At the DFT-r2SCAN level, La2Ru2CPb2 (C2/m) shows a lattice constant a of 12.03 Å, a lattice constant b of 4.375 Å, a lattice constant c of 7.729 Å, a density of 9.296 g/cm³, a mean distance to the nearest neighbour of 2.385 Å and a β of the conventional cell of 127.3 °.
According to DFT-r2SCAN, Mg2CoSn (P63/mmc) (-0.5% biaxial strain in the (0001) plane) has a lattice constant a of 4.368 Å, a lattice constant c of 8.666 Å, a density of 5.247 g/cm³, a mean distance to the nearest neighbour of 2.677 Å, a shortest distance from Mg to its first shell of neighbours of 2.832 Å and a longest distance from Mg to its first shell of neighbours of 3.002 Å.
At the DFT-r2SCAN level, Si3C2Sn (P3m1) shows a lattice constant a of 3.474 Å, a lattice constant c of 17.52 Å, a density of 4.116 g/cm³, a mean distance to the nearest neighbour of 2.020 Å, a shortest distance from Sn to its first shell of neighbours of 2.154 Å and a longest distance from Sn to its first shell of neighbours of 2.211 Å.
At the DFT-r2SCAN level, Y₂Cu₂In (P4/mbm, no. 127) (ε_[110] = +1.6%, uniaxial) shows a lattice constant a of 7.511 Å, a lattice constant c of 3.763 Å, a density of 6.568 g/cm³, a mean distance to the nearest neighbour of 2.765 Å, a shortest distance from Y to its first shell of neighbours of 2.887 Å and a longest distance from Y to its first shell of neighbours of 2.924 Å.
According to DFT-HSE06, In3Al3P2As4 (P3m1) (+1.5% biaxial strain in the (0001) plane) has a lattice constant a of 4.170 Å, a lattice constant c of 20.07 Å, a density of 4.322 g/cm³, a mean distance to the nearest neighbour of 2.491 Å, a shortest distance from In to its first shell of neighbours of 2.563 Å and a longest distance from In to its first shell of neighbours of 2.642 Å.
According to DFT-r2SCAN, Sn₃Ge₂SiN₈ (R3m, no. 160) has a lattice constant a of 6.063 Å, a lattice constant c of 14.82 Å, a density of 6.776 g/cm³ and a mean distance to the nearest neighbour of 1.930 Å.
At the r²SCAN+rVV10 level, C₈H₃₂B₆CrO₂ (P2₁/c, no. 14) (remark: not the ground state) shows a lattice constant a of 8.879 Å, a lattice constant b of 8.425 Å, a lattice constant c of 12.34 Å, a mean distance to the nearest neighbour of 1.180 Å, a β of the conventional cell of 123.3 ° and a longest distance from Cr to its first shell of neighbours of 1.999 Å. As measured, C8H32B6CrO2 (P21/c) has a = 9.224, b = 8.725 Å (single crystal, 193 K, single-crystal X-ray diffraction, on the paper's own axes).
At the DFT-r2SCAN level, Nb₇Co₆ μ phase (P = 8 GPa) shows a lattice constant a of 4.896 Å, a lattice constant c of 25.57 Å, a density of 9.419 g/cm³, a mean distance to the nearest neighbour of 2.499 Å, a shortest distance from Nb to its first shell of neighbours of 2.472 Å and a longest distance from Nb to its first shell of neighbours of 3.108 Å.
At the DFT-HSE06 level, potassium pentaselenide (C2/m, no. 12) shows a lattice constant a of 10.62 Å, a lattice constant b of 8.393 Å, a lattice constant c of 5.133 Å, a density of 3.778 g/cm³, a mean distance to the nearest neighbour of 2.682 Å and a β of the conventional cell of 114.6 °.
At the DFT-r2SCAN level, MgCd₄Zn₂Te₇ (Imm2, no. 44) (ε_[100] = +1%, uniaxial) shows a lattice constant a of 4.569 Å, a lattice constant b of 4.526 Å, a lattice constant c of 44.90 Å, a density of 5.359 g/cm³, a mean distance to the nearest neighbour of 2.761 Å and a shortest distance from Zn to its first shell of neighbours of 2.684 Å.
At the DFT-PBEsol level, MnRu₂Li (R3̄m, no. 166) (P = 12 GPa) shows a lattice constant a of 3.995 Å, a lattice constant c of 9.769 Å, a density of 9.740 g/cm³, a mean distance to the nearest neighbour of 2.442 Å, a shortest distance from Mn to its first shell of neighbours of 2.441 Å and a longest distance from Mn to its first shell of neighbours of 2.446 Å.
According to rVV10, C₁₄H₃₀Cl₂N₄O₈ (P1, no. 1) (P = 2 GPa) has a lattice constant a of 6.510 Å, a lattice constant b of 8.307 Å, a lattice constant c of 8.381 Å, a density of 1.705 g/cm³, a mean distance to the nearest neighbour of 1.163 Å and a shortest distance from Cl to its first shell of neighbours of 1.462 Å. As measured, C14H30Cl2N4O8 (P1) has a = 6.733, b = 8.652, c = 8.876 Å (single crystal, 298 K, single-crystal XRD, on the paper's own axes).
According to r²SCAN+rVV10, NbHfPt₂S₈ (C2/m, no. 12) has a lattice constant a of 23.12 Å, a lattice constant b of 3.513 Å, a lattice constant c of 6.106 Å, a density of 6.369 g/cm³, a mean distance to the nearest neighbour of 2.440 Å and a β of the conventional cell of 105.2 °.
According to DFT-r2SCAN, Ag3In (I4/mmm) (+0.8% uniaxial strain along [001]) has a lattice constant a of 4.196 Å, a lattice constant c of 8.356 Å, a density of 9.898 g/cm³, a mean distance to the nearest neighbour of 2.961 Å, a shortest distance from In to its first shell of neighbours of 2.961 Å and a longest distance from In to its first shell of neighbours of 2.967 Å.
At the DFT-r2SCAN level, HfZrPd₁₂In₂ (I4/mmm, no. 139) shows a lattice constant a of 5.654 Å, a lattice constant c of 15.96 Å, a density of 11.56 g/cm³ and a mean distance to the nearest neighbour of 2.806 Å.
At the DFT-r2SCAN level, Ca₂PdH₄ (I4/mmm, no. 139) shows a lattice constant a of 3.550 Å, a lattice constant c of 13.82 Å, a density of 3.636 g/cm³ and a mean distance to the nearest neighbour of 1.990 Å.
At the DFT-PBEsol level, Co2Pt (C2/m) (spins ferromagnetic) shows a lattice constant a of 8.111 Å, a lattice constant b of 3.659 Å, a lattice constant c of 5.150 Å, a density of 14.31 g/cm³, a mean distance to the nearest neighbour of 2.525 Å and a β of the conventional cell of 108.2 °.
According to rVV10, WSSe (R3m, no. 160) has a lattice constant a of 3.284 Å, a lattice constant c of 38.43 Å, a density of 8.184 g/cm³ and a mean distance to the nearest neighbour of 2.487 Å.
According to r²SCAN+D3(BJ), CuBi (Pmma) (-1% biaxial strain in the (001) plane) has a lattice constant a of 5.062 Å, a lattice constant b of 4.165 Å, a lattice constant c of 8.023 Å, a density of 10.70 g/cm³, a mean distance to the nearest neighbour of 2.633 Å and a shortest distance from Cu to its first shell of neighbours of 2.516 Å. As measured, CuBi (orthorhombic, Co2InTb type, Pmma) has a = 5.189, b = 4.231, c = 7.867 Å (100 K, Pmma setting, synchrotron powder XRD, on the paper's own axes).
According to DFT-r2SCAN, ordered Hf₂.₅Zr₀.₅Se₄ (P1, no. 1) (ε_[001] = +1%, uniaxial) has a lattice constant a of 7.249 Å, a lattice constant b of 7.372 Å, a lattice constant c of 7.502 Å, a density of 8.685 g/cm³, a mean distance to the nearest neighbour of 2.672 Å and a shortest distance from Se to its first shell of neighbours of 2.637 Å.
According to DFT-r2SCAN, PtZn7Ag (Fmm2) has a lattice constant a of 3.864 Å, a lattice constant b of 11.57 Å, a lattice constant c of 11.58 Å, a density of 9.757 g/cm³ and a mean distance to the nearest neighbour of 2.660 Å.
At the DFT-r2SCAN level, Ga₄N₂PAs (Cm, no. 8) shows a lattice constant a of 13.35 Å, a lattice constant b of 3.544 Å, a lattice constant c of 6.169 Å, a density of 5.297 g/cm³, a mean distance to the nearest neighbour of 2.081 Å and a β of the conventional cell of 117.5 °.
According to DFT-HSE06, Cs₄Ag₂PAs (Amm2, no. 38) (under biaxial strain of +0.8% in the (100) plane) has a lattice constant a of 6.452 Å, a lattice constant b of 11.20 Å, a lattice constant c of 8.202 Å, a density of 4.782 g/cm³, a mean distance to the nearest neighbour of 3.123 Å and a shortest distance from Cs to its first shell of neighbours of 3.767 Å.
At the DFT-HSE06 level, germanium diselenide (I4̄2d, no. 122) (under biaxial strain of -1.5% in the (110) plane) shows a lattice constant a of 6.012 Å, a lattice constant c of 9.375 Å, a density of 4.522 g/cm³, a mean distance to the nearest neighbour of 2.365 Å, a shortest distance from Ge to its first shell of neighbours of 2.365 Å and a longest distance from Ge to its first shell of neighbours of 2.367 Å. Measurements on unstrained GeSe2 (I-42d) find a = 5.731, c = 9.691 Å (powder X-ray diffraction). Measurements on unstrained GeSe2 (orthorhombic) find a density of 4.345 g/cm³.